Calculated properties

MACE-MPA-0+D3(BJ) (machine-learned potential) gives Cu2HfSe3 (space group P21/m) a wavenumber of the lowest-lying optical phonon at the Brillouin zone centre (negative if imaginary) of 42.57 cm^-1.
r2SCAN+SOC gives a (10-10)-oriented surface of hexagonal CaLa2Ag6 (space group P6/mmm) (14.3 Å film) (remark: doubtful: it includes the strain energy of another functional's geometry) a surface energy of 1.00 J/m2.
DFT (LDA) predicts that a (010)-oriented surface of orthorhombic Ag2GeSbS4 (space group Pmn2_1) (12.0 Å film) (remark: doubtful) has an electron work function of 5.14 eV.
SevenNet-l3i5 (machine-learned potential) predicts that AlGa5P2As4 (space group C2/m) has an arithmetic mean of the Voigt and Reuss shear moduli of 25.66 GPa, a Young's modulus E in the Hill approximation of 68.40 GPa, a maximum phonon frequency at Γ (simulation cell) of 294.4 cm^-1, a Voigt-Reuss-Hill Poisson ratio ν_VRH of 0.333, a longitudinal sound velocity v_l (polycrystalline) of 4.322 km/s and a S-wave velocity of the polycrystalline material of 2.164 km/s.
DFT-PBEsol gives orthorhombic Sr2Co3O5 (space group Immm) an electronic DOS in a window of about ±0.4 eV centered on the Fermi energy of 0.847 states/eV per atom, a spin polarisation near the Fermi level of -69.16 % and a maximum spin magnetic moment on a single atom of 2.215 Bohr magnetons.
PBEsol+D3 gives a (11-20)-oriented surface of trigonal BaCu2Se2 (space group P-3m1) (6.3 Å film) a calculated E_g (direct) of 0.783 eV. When BaCu2Se2 (Pnma) is measured, the optical gap is 1.8 eV (roughly, at room temperature, by optical transmission and diffuse reflectance, on a polycrystal).
DFT-PBEsol predicts that orthorhombic BiCrO3 (space group Pnma) (remark: not the ground state) has a maximum spin magnetic moment on a single atom of 2.487 Bohr magnetons. Measurements on BiCrO3 (C2/c) find an ordered moment of 2.55 μB (for Cr, by neutron diffraction).
hybrid DFT (HSE06) gives monoclinic LiAuS2 (space group C2/m) an average volume per atom of 19.4 Å^3/atom.
AM05 predicts that a substitutional W impurity at the Mn site in L12 MnNi3 (1 in 8) has an electronic DOS in a window of about ±0.4 eV centered on the Fermi energy of 1.049 states/eV per atom, a spin polarisation near the Fermi level of 19.41 %, a total spin moment per cell of 30.66 Bohr magnetons and a maximum spin magnetic moment on a single atom of 3.152 Bohr magnetons.
DFT (r2SCAN) predicts that Ta substituting for Nb (15-fold site) in Nb5AlSn2 (space group C2/c) (1 in 20) (remark: doubtful: the cells may differ in a second way, such as a distortion that only some of them made, so their differences needn't come from the stated change) has a length of lattice vector a of 11.89 Å, a b of 10.68 Å and a c-axis lattice parameter of 5.185 Å.
SevenNet-0 (machine-learned potential) gives Sr2Nb2O7 (space group C2/m) a bulk elastic modulus of 72 GPa.
hybrid DFT (HSE06) predicts that a neutral Cu interstitial in RbCa2Cl5 (space group Immm) (32-atom cell) has a calculated maximum bandgap in the neighbourhood of the Fermi energy of 3.478 eV, a calculated ε(lowest unoccupied) − ε(highest occupied) of 0.714 eV, a total spin moment per cell of 1 Bohr magnetons and a maximum spin magnetic moment on a single atom of 0.103 Bohr magnetons.
DFT-PBEsol predicts that a neutral Ni-site vacancy (next to 5 Ni and 7 Pt) in monoclinic Pt7Ni5 (space group P2/m) (24-atom cell) (remark: doubtful: it relaxed to a cell whose proportions differ from the given one's by over 8%) has an electronic DOS in a window of about ±0.4 eV centered on the Fermi energy of 1.506 states/eV per atom, a spin polarisation near the Fermi level of -28.58 %, a total spin moment per cell of 8.99 Bohr magnetons and a maximum spin magnetic moment on a single atom of 0.698 Bohr magnetons.
HSE12 gives CaLaPTe (space group R3m) an electron band mass of 0.36 m0.
optPBE-vdW gives a (010)-oriented surface of monoclinic Ca2RuSi2 (space group C2/m) (8.5 Å film) an electron work function of 3.58 eV.
DFT (r2SCAN) gives the (110) surface of Mg2TiAu3 (space group P4/mmm) (8.9 Å film) a net magnetic moment μ of 0.21 μB per atom.
DFT (r2SCAN) predicts that hexagonal Ti5Si3O (space group P6_3/mcm) has an E_form of -1.32 eV per atom.
hybrid DFT (HSE06) gives a neutral S interstitial in Zr3NbS8 (space group R-3m) (24-atom cell, from the pure elements) (remark: doubtful: it includes the strain energy of another functional's geometry) a defect formation energy of 1.11 eV.
DFT-PBEsol gives neutral Ni on the Mg site in cubic MgNi3B (space group Pm-3m) (35-atom cell, from the pure elements) a defect formation energy of 1.73 eV.
hybrid DFT (HSE06) predicts that a neutral Ge-site vacancy in a sheet of Ge6SnSe8 (30-atom cell, from the pure elements) (remark: doubtful: it includes the strain energy of another functional's geometry) has a defect formation energy of 0.44 eV.
MS-B86bl gives a neutral Ta-site vacancy in rhombohedral Ti3TaWC5 (space group R3m) (40-atom cell) an electronic DOS in a window of about ±0.4 eV centered on the Fermi energy of 0.259 states/eV per atom.
r2SCAN+SOC predicts that a neutral H interstitial in BaSr3Zn2 (space group C2/m) (36-atom cell) has an electronic DOS in a window of about ±0.4 eV centered on the Fermi energy of 1.091 states/eV per atom.
rVV10 gives a sheet of HgTeCl (space group P-1) (2 layers) a harmonic average of the effective mass of holes over crystal directions of 0.202 m0.
HSE12 gives the (010) surface of MgCu2SiSSe3 (space group Cm) (4.0 Å film) an ionization energy of 6.39 eV.